Computed values

* CuZnN [#216]: PBEsol calculated band gap 0.00 eV
* ordered WGe0.5Si0.5 [#187]: r2SCAN calculated band gap 0.00 eV
* ZnS [F-43m], on the lattice of ZnSe: PBEsol calculated band gap 1.45 eV [experimental value: unstrained ZnS (sphalerite, F-43m): band gap 3.6 eV]
* rock-salt zirconium nitride [#225], at a pressure of 2.5 GPa: MS2 calculated band gap 0.00 eV [experimental value: ZrN (Fm-3m) at ambient pressure: band gap 0 eV (a metal, no gap)]
* Sr2PI [R-3m]: PBEsol calculated band gap 1.44 eV
* WC-type molybdenum phosphide, at a pressure of 8 GPa: LDA calculated band gap 0.00 eV [experimental value: MoP (P-6m2) at ambient pressure: band gap 0 eV (a metal, no gap)]
* NbMo2 [#164]: PBEsol calculated band gap 0.00 eV
* rock-salt barium selenide: HSE06@PBE calculated band gap 2.69 eV [experimental value: band gap 3.7 eV]
* zinc-blende ZnSe [F-43m], at 3 GPa: LDA calculated band gap 1.36 eV [experimental value: ZnSe (cubic, F-43m) at ambient pressure: band gap 2.6 eV]
* MgCd5 [#189]: LAK calculated band gap 0.00 eV
* rock-salt BaS [Fm-3m]: GW (G0W0@PBE) calculated band gap 3.41 eV [experimental value: band gap 4.0 eV]
* antifluorite potassium sulfide: GW (G0W0@PBE) calculated band gap 4.09 eV